Simulation summary

WMoGe4 [P4/mmm], (110) surface, 9.3 Å film by PBEsol -> work function 4.46 eV
3R beta-CuCNS [R3m], Te substituting for N, 1 in 13 by PBEsol -> substitution energy 4.05 eV
Ga<sub>4</sub>Al<sub>3</sub>P<sub>4</sub>As<sub>3</sub> [Imm2], neutral vacant P site (Va<sub>P</sub>) (site 1 of 4), 28-atom simulation cell, with respect to the elemental phases by r²SCAN -> defect formation energy 4.54 eV
A15 Ti<sub>3</sub>Ir, Li atom occupying a Ti lattice site (Li<sub>Ti</sub>), site fraction 1/24 by r²SCAN -> density of states within about 0.4 eV of the Fermi level 1.202 states/eV per atom
indium bismuthide [P4/nmm], (100)-oriented surface, 7.3 Å slab by SevenNet-l3i5 (machine-learned potential) -> surface energy 0.34 J/m2
Y<sub>2</sub>PdGe [P2<sub>1</sub>/m] by HSE06 -> density of states within about 0.2 eV of the Fermi level 0.157 states/eV per atom
Sr<sub>2</sub>CaLaTe<sub>4</sub> [P2/m] by r²SCAN+SOC -> volume 35.3 Å³/atom
Fe<sub>4</sub>Ni<sub>5</sub>PtCu<sub>2</sub> [I4/mmm] by r²SCAN (remark: doubtful: it includes the strain energy of another functional's geometry) -> energy of mixing from Fe2Ni3Cu and Fe2Pt3Cu in the P4/mmm structure 1.894 meV/atom
Mg<sub>3</sub>Y<sub>3</sub>PtCuAl [P3], neutral Pt self-interstitial (Pt<sub>i</sub>), 27 atoms/cell by HSE06 -> density of states within about 0.4 eV of the Fermi level 0.540 states/eV per atom
Mg<sub>3</sub>PdAl<sub>3</sub>Ge<sub>2</sub> [P-62m], (10-10)-oriented surface, 5.8 Å slab by r²SCAN -> calculated band gap 0.00 eV
cobalt monoboride [I4<sub>1</sub>/amd] by r²SCAN+rVV10 -> volume 7.6 Å³/atom; vs observed: CoB (Pnma): volume = 7.86 Å³/atom (diffraction)
Hf<sub>3</sub>Se<sub>2</sub> [I4/mmm], atomically thin sheet, thickness 1 layer by optB88-vdW (remark: doubtful: the average over energy may be far from the value at the Fermi level itself, and can even change the other way) -> density of states within about 0.2 eV of the Fermi level 0.300 states/eV per atom